MgCdSeTe in R3m, #160, zinc dopant on a cadmium site (Zn_Cd), 12.5% Zn | Hartree-Fock | calculated width of the largest electronic gap close to E_F 7.456 eV | calculated E_LUMO − E_HOMO 7.456 eV
K2MoO3S in C2/m, #12, neutral oxygen vacancy (V_O) (2-fold site), 28-atom cell | HISS | calculated width of the largest electronic gap close to E_F 2.925 eV | calculated E_LUMO − E_HOMO 2.925 eV
y-yttrium pyrosilicate, iron dopant on a silicon site (Fe_Si) (site 1 of 2), 1 in 8 | DFT-PBEsol (remark: doubtful) | calculated width of the largest electronic gap close to E_F 1.827 eV
potassium magnesium chloride (KMgCl3) in P4/mbm, #127, tellurium dopant on a chlorine site (Te_Cl) (4-fold site), 1 in 24 | DFT-PBEsol | calculated width of the largest electronic gap close to E_F 2.534 eV | calculated E_LUMO − E_HOMO 0.348 eV
Ca3SiO in Pm-3m, #221, tin dopant on a silicon site (Sn_Si), 1 in 7 | DFT-HSE06 | calculated width of the largest electronic gap close to E_F 0.452 eV | calculated E_LUMO − E_HOMO 0.452 eV [experimental value: undoped Ca3SiO (Pnma): band gap 0.87 eV (powder, diffuse reflectance)]
CsB3H3 in Fm-3m, #225 | DFT-HSE06 | calculated width of the largest electronic gap close to E_F 5.162 eV | calculated E_LUMO − E_HOMO 5.162 eV
beta′-molybdenum(VI) oxide, cadmium dopant on a molybdenum site (Cd_Mo) (4-fold site), 1 in 8 | SCAN+rVV10 | calculated width of the largest electronic gap close to E_F 0.321 eV | calculated E_LUMO − E_HOMO 0.000 eV [experimental value: undoped MoO3 (orthorhombic layered, Pnma): band gap 3.0 eV]
pyrite-type zinc peroxide | PBEsol+SOC | calculated width of the largest electronic gap close to E_F 2.203 eV | calculated E_LUMO − E_HOMO 2.203 eV [experimental value: ZnO2 (Pa-3): band gap 4.6 eV (nanostructure, optical absorption)]
In3Al3P5As in P1, Si substituting for In (site 2 of 3), 1 in 6 | DFT-r2SCAN (remark: doubtful) | calculated width of the largest electronic gap close to E_F 1.197 eV
orthorhombic Ba2SiO4 in Pnma, Ca substituting for Ba (7-fold site), 1 in 8 | DFT-HSE06 | calculated width of the largest electronic gap close to E_F 6.421 eV | calculated E_LUMO − E_HOMO 6.421 eV
Cu2CdSnS2Se2 in Fmm2 | HSE12s+SOC (remark: doubtful) | calculated width of the largest electronic gap close to E_F 1.135 eV
TeOF2 in Pca21, #29 | HSE06+D3(BJ) | calculated width of the largest electronic gap close to E_F 4.729 eV | calculated E_LUMO − E_HOMO 4.729 eV
wolframite-type gallium tantalate, lutetium dopant on a tantalum site (Lu_Ta), 1 in 8 | r2SCAN50 (remark: doubtful) | calculated width of the largest electronic gap close to E_F 6.139 eV [experimental value: undoped GaTaO4 (P2/c): band gap 4.61 eV (powder, diffuse reflectance)]
BaMg2S3 in Immm, #71, neutral sulfur-on-magnesium antisite defect (S_Mg), 30-atom cell | DFT-HSE06 | calculated width of the largest electronic gap close to E_F 2.827 eV | calculated E_LUMO − E_HOMO 2.827 eV
Pb3CdSSe3, neutral Se-on-S antisite in a sheet, 32-atom cell | DFT (LDA) | calculated width of the largest electronic gap close to E_F 0.996 eV | calculated E_LUMO − E_HOMO 0.996 eV
BaAl4O7 in Pmn21, #31 | WC | calculated width of the largest electronic gap close to E_F 4.260 eV | calculated E_LUMO − E_HOMO 4.260 eV
Mg3CdO4 in Pmn21, #31 | DFT-HSE06 | calculated width of the largest electronic gap close to E_F 3.739 eV | calculated E_LUMO − E_HOMO 3.739 eV
monoclinic dicopper tin trisulfide | r2SCAN0 (remark: doubtful) | calculated width of the largest electronic gap close to E_F 1.631 eV | calculated E_LUMO − E_HOMO 1.631 eV
Cd4Hg2SeTe5 in P3m1, #156, neutral tellurium-on-mercury antisite defect (Te_Hg) (next to 1 Se and 3 Te), 36-atom cell | DFT-r2SCAN | calculated width of the largest electronic gap close to E_F 0.416 eV | calculated E_LUMO − E_HOMO 0.416 eV
La3CdAlS7 in P63, #173 | DD-r2SCANH | calculated width of the largest electronic gap close to E_F 3.687 eV | calculated E_LUMO − E_HOMO 3.687 eV
Ga6AlP4As3 in Imm2, #44, tin dopant on a gallium site (Sn_Ga) (site 6 of 6), 1 in 12 | DFT-HSE06 | calculated width of the largest electronic gap close to E_F 1.449 eV | calculated E_LUMO − E_HOMO 0.000 eV
Ca3Al3Si2SbO14 in P321, #150 | HSE12 | calculated width of the largest electronic gap close to E_F 6.576 eV | calculated E_LUMO − E_HOMO 6.576 eV
InGa5As6 in P-4m2, #115 | DFT-HSE06 | calculated width of the largest electronic gap close to E_F 1.142 eV | calculated E_LUMO − E_HOMO 1.142 eV
barium triselenide (BaSe3) in Pc, #7, antimony dopant on a selenium site (Sb_Se) (site 3 of 3), 1 in 24 | DFT-HSE06 | calculated width of the largest electronic gap close to E_F 1.007 eV | calculated E_LUMO − E_HOMO 0.000 eV [experimental value: undoped BaSe3 (P-421m): band gap 1.6 eV (powder, optical absorption edge)]
CdSnSCl2 in Cmcm, #63, selenium dopant on a chlorine site (Se_Cl), 1 in 12 | DFT-HSE06 | calculated width of the largest electronic gap close to E_F 2.516 eV | calculated E_LUMO − E_HOMO 0.141 eV | total spin moment per cell 1 μB | largest local magnetic moment (spin contribution) 0.205 μB [experimental value: undoped CdSnSCl2 (orthorhombic): band gap 2.87 eV]
6H-perovskite NaBa3Ru2O9 | DFT-HSE06 (remark: not the ground state) | calculated width of the largest electronic gap close to E_F 1.464 eV | calculated E_LUMO − E_HOMO 0.000 eV | largest local magnetic moment (spin contribution) 1.417 μB
Ga3Al4P2As5 in R3m, #160, neutral arsenic-on-gallium antisite defect (As_Ga) (site 3 of 3), 56-atom cell | HISS | calculated width of the largest electronic gap close to E_F 0.444 eV | calculated E_LUMO − E_HOMO 0.444 eV
NiTa2O6 in P42/mnm, Bi substituting for Ta, 1 in 8 | DFT-PBEsol | calculated width of the largest electronic gap close to E_F 0.495 eV | calculated E_LUMO − E_HOMO 0.495 eV
copper(I) tetracyanoborate (CuBC4N4) in P-43m, #215, bromine dopant on a copper site (Br_Cu), 1 in 4 | DFT-HSE06 | calculated width of the largest electronic gap close to E_F 3.307 eV | calculated E_LUMO − E_HOMO 3.307 eV
NaLiY2F8 in Cmcm, #63 | DFT-r2SCAN | calculated width of the largest electronic gap close to E_F 8.228 eV | calculated E_LUMO − E_HOMO 8.228 eV
HfNb3O6 in R-3, #148, bromine dopant on an oxygen site (Br_O) (3-fold site), 1 in 24 | DFT-HSE06 | calculated width of the largest electronic gap close to E_F 0.934 eV | calculated E_LUMO − E_HOMO 0.934 eV | total spin moment per cell 1 μB | largest local magnetic moment (spin contribution) 0.354 μB
Na2AgAsS4 in I-4, #82, neutral arsenic self-interstitial (As_i), 32-atom cell | DFT-HSE06 | calculated width of the largest electronic gap close to E_F 1.859 eV | calculated E_LUMO − E_HOMO 0.000 eV